DFT results

Formula, Symmetry, Case, Method, Theoretical lowest direct bandgap [eV], expt.
SnPbSe2, -, sheet, GLLB-SC, 1.925, -
HfSSe, P3m1, -, optB88-vdW, 1.564, -
Ag2ClBr, Imma, +3.6% biaxial strain in the (001) plane, PBE, 0.579, -
ordered Sn0.375Si0.625, No. 35, +1% [100] uniaxial strain, HSE06, 0.386, -
BiSb3Se3Te3, No. 160, +0.8% [100] uniaxial strain, B3LYP, 0.926, -
ideal beta-cristobalite GeO2, -, -, GLLB-SC, 5.577, "GeO2 (rutile, P42/mnm): band gap 4.6 eV (single crystal, spectroscopic ellipsometry)"
monoclinic AlNbO4, C2/m, +1% uniaxial strain along [001], HSE06@PBE, 5.792, -
Ag2BaMgP2O8, No. 164, -, HSE06@PBE, 4.792, -
ordered W0.25Mo0.75S2, No. 44, (010) in-plane biaxial strain of -1.5%, vdW-DF-cx, 1.427, -
SnPtSe4, No. 156, cell parameters taken from SnPtS4, r2SCAN+D3(BJ), 1.223, -
Ga4TeSe3, P3m1, -, PBE0@PBE, 1.863, -
GeSiO4, P21, at 6 GPa, PBEsol, 4.057, -